DFT results

* TaNb2Cr2N5 [Imm2], at 15 GPa: GGA-PBEsol mean atomic volume 9.3 Å^3/atom
* LaBi [P4/mmm], at 1.5 GPa: PET-OMAD-S (machine-learned potential) mean atomic volume 30.6 Å^3/atom
* zinc-blende InSb [F-43m], +0.8% biaxial strain in the (110) plane: PET-MAD-S 1.6 (machine-learned potential) mean atomic volume 35.3 Å^3/atom; vs experiment: unstrained InSb (F-43m): volume 33.85 Å³/atom (diffraction)
* TaW4CrN6 [No. 187]: GGA-PBEsol mean atomic volume 9.9 Å^3/atom